Calculated properties

AlB2-type CrB2 [P6/mmm, hexagonal] was studied in DFT-r2SCAN (remark: without LO-TO splitting), where its highest optical phonon frequency at Γ equals 883 cm-1. La2IrNi [R3m] was studied in MACE-MPA-0 (machine-learned potential) (remark: doubtful: it includes the strain energy of another functional's geometry), where its formation energy per atom equals -0.46 eV/atom. When SrCl2 (Fm-3m) is measured, the band gap is 7.5 eV (Cl K and L2). fluorite-type SrCl2 was studied in GW (G₀W₀@PBE), where its calculated band gap equals 7.64 eV. Within DFT-HSE06, BeLiAgGeS4 [I-4, tetragonal] is found to have a formation energy per atom of -0.76 eV/atom. CaZn2Se3 [P3m1] was studied in DFT-r2SCAN, where its V/N equals 26.3 Å³ per atom. KAuSi2 [P4/mmm, tetragonal] was studied in GW (G₀W₀@HSE06), where its calculated smallest valence-to-conduction band gap at the same k-point equals 1.651 eV. Within N12, ZnAc2O4 [I4/mmm] is found to have a V/N of 14.6 Å³ per atom. ZrWSi [P-62m, hexagonal] was studied in DFT (LDA), where its V/N equals 16.2 Å³ per atom. ZrAg4 [I4/m] was studied in MS0, where its mean density of states in a window of roughly ±0.4 eV centred on EF equals 0.417 states/eV per atom. Within DFT-HSE06, YMn2Ga2C [P4/mmm] (-3% uniaxial strain along [100], other dimensions held) is found to have a calculated band gap of 0.00 eV. Within DFT-PBEsol, KNa2N9 [C2/m, monoclinic] is found to have a V/N of 16.2 Å³ per atom. B4PAsSb2 [Pmm2, orthorhombic] (under 12 GPa pressure) was studied in B1WC, where its calculated band gap equals 0.93 eV. Hf3Zr2S6Se4 [P3m1, trigonal] (under 1 GPa pressure) was studied in rev-vdW-DF2, where its V/N equals 22.8 Å³ per atom. Within DFT-HSE06, BeAg2SnTe4 [I-42m] (+0.75% shear strain between [100] and [001]) (remark: doubtful) is found to have a calculated smallest valence-to-conduction band gap at the same k-point of 0.364 eV. Within DFT-HSE06, TiNiAgAl [F-43m, cubic] (under 8 GPa pressure) is found to have a lowest ω_opt(Γ) (< 0 if imaginary) of 121.9 cm-1. Within DFT-r2SCAN, Fe3CoNi2Zn2N2 [Fmmm, orthorhombic] is found to have a D_calc of 7.783 g/cc, an avg. NN distance rNN of 2.037 Å, a lattice parameter a of 7.511 Å, a lattice parameter b of 7.527 Å, a unit-cell edge length c of 7.588 Å and a mean Fe–neighbor distance (2 nearest neighbors) of 1.883 Å.